First-principles data

Calculations on CeTi (R-3m) (on the lattice of CeHf) with PBE yield a N(E) within ~0.2 eV of E_F of 2.889 states/eV per atom and a ⟨v_F⟩ of 2.012 10⁵ m/s.

Calculations on Ti2CN (P4/mmm) (+1.6% uniaxial strain along [100]) with PBE yield a N(E) within ~0.2 eV of E_F of 0.325 states/eV per atom, a ⟨v_F⟩ of 5.884 10⁵ m/s, a total energy per atom referenced to zero strain of 3.639 meV atom⁻¹ and a uniaxial stress σ (positive in tension) of 7.277 GPa.

Calculations on SbVS4 (P-6m2) (on the lattice of SbNbS4) with rev-vdW-DF2 yield a N(E) within ~0.2 eV of E_F of 0.576 states/eV per atom, a spin polarization near the Fermi level of -24.05 % and a maximum spin magnetic moment on a single atom of 0.803 μB.

Calculations on Zn6Sb3As (R-3m) with r2SCAN+D4 yield a N(E) within ~0.2 eV of E_F of 0.267 states/eV per atom.

With MACE-MPA-0+D3(BJ) (machine-learned potential), we obtain for zirconium germanate (P-4m2) (remark: without LO-TO splitting) a maximum zone-center phonon frequency (no LO-TO splitting) of 683 cm^-1. As measured, ZrGeO4 (I41/a) has a highest zone-centre phonon of 802 cm⁻¹ (powder, Raman spectroscopy).

Calculations on Cs2TiBrI5 (I4mm) with LDA yield a Hill shear modulus of 8.24 GPa, a Young's modulus (Voigt–Reuss–Hill average) of 21.34 GPa, a C11 of 30.50 GPa, a C12 of 7.72 GPa and a C13 of 13.91 GPa.

Calculations on 8H-zinc sulfide (-1% uniaxial strain along [0001]) with Stillinger-Weber (force field) yield an average volume per atom of 19.7 Å3/atom. When unstrained ZnS (8-layer polytype, P63mc) is measured, the volume is 19.71 Å³/atom (diffraction).

With PBEsol, we obtain for indium nitride (F-43m) a crystal density of 6.878 g/cm3, a mean nearest-neighbour distance of 2.162 Å, an a of 4.992 Å and an average distance from the In site to its 4 nearest neighbors of 2.162 Å. Experimentally, InN (F-43m) has a density of 6.97 g/cm³ (cubic, X-ray) and a = 4.98 Å (cubic, 300 K).

Calculations on YAl2N3 (Cmc2_1) with PBEsol yield a m_h* (harmonic average over directions) of 1.280 m_e.

With PBE, we obtain for YFe2 (P6_3/mmc) (no spin) an average volume per atom of 15.2 Å3/atom.

Calculations on Li2AgHF2 (P-3m1) (+3% biaxial strain in the (0001) plane, other dimensions held) with PBEsol yield a mean nearest-neighbour distance of 2.121 Å, a shortest H–neighbor distance in the first coordination shell of 2.109 Å and a distance from H to its farthest first-shell neighbor of 2.109 Å.

With PW91, we obtain for Au3Ag2In2Sn2 (Imm2) (-2.25% biaxial strain in the (100) plane, other dimensions held) a N(E) within ~0.2 eV of E_F of 0.339 states/eV per atom.

With MACE-MPA-0 (machine-learned potential), we obtain for Al2NbRu3 (P4/mmm) an incompressibility of 216 GPa.

Calculations on Ga2Al3As4Sb (R3m) (+3.6% biaxial strain in the (10-10) plane) with PBE yield a unit-cell parameter c of 52.45 Å, a crystal density of 4.065 g/cm3, a mean nearest-neighbour distance of 2.534 Å, a shortest Ga–neighbor distance in the first coordination shell of 2.521 Å, a distance from Ga to its farthest first-shell neighbor of 2.573 Å and an out-of-plane strain ε_⊥ for the (10-10) orientation of -2.005 %.

Calculations on Ga2Al3As5 (R3m) with LDA yield a lowest zone-center optical phonon frequency (negative if imaginary) of 47.37 cm^-1.

With PBE, we obtain for 2H-silicon carbide (P6_3mc) an average volume per atom of 10.5 Å3/atom. In the lab, SiC (P63mc) shows a volume of 10.34 Å³/atom (diffraction).

With PBE, we obtain for Ta2Se5 (Cmmm) (at 0.5 GPa) (remark: doubtful: the average over energy may be far from the value at the Fermi level itself, and can even change the other way) a N(E) within ~0.2 eV of E_F of 0.597 states/eV per atom.

With r2SCAN, we obtain for TaNbN2 (Cm) (-3% biaxial strain in the (010) plane) a distance from Nb to its farthest first-shell neighbor of 2.181 Å and an out-of-plane strain ε_⊥ for the (010) orientation of 3.903 %.

With PBEsol, we obtain for Zr10AlIn6Sn (P-31m) (on the lattice of Zr10AlPb6Sn) a N(E) within ~0.4 eV of E_F of 0.987 states/eV per atom.

Calculations on Sn5SiC6 (P31m) with LDA yield an E_f of 0.68 eV per atom.

With PBE+U, we obtain for LiCo2VO6 (C2/m) a magnetic moment of 0.00 Bohr magnetons per atom.

With EAM (force field), we obtain for Pt6CuAl (P4/mmm) a C44 of 86.09 GPa, a ν_H of 0.377, a v_L (polycrystal) of 4.355 km s⁻¹, a transverse elastic wave velocity in the polycrystal of 1.935 km s⁻¹ and a Debye temperature derived from elastic moduli of 266.8 K.

Calculations on willemite-II silicon nitride (I-43d) with PBE+D3 (remark: doubtful: it includes the strain energy of another functional's geometry) yield an energy difference ΔE with respect to the Fd-3m phase of -1.03 meV atom⁻¹.

With r2SCAN, we obtain for B2NP (R3m) (+3% biaxial strain in the (0001) plane) a calculated E_g (direct) of 1.311 eV.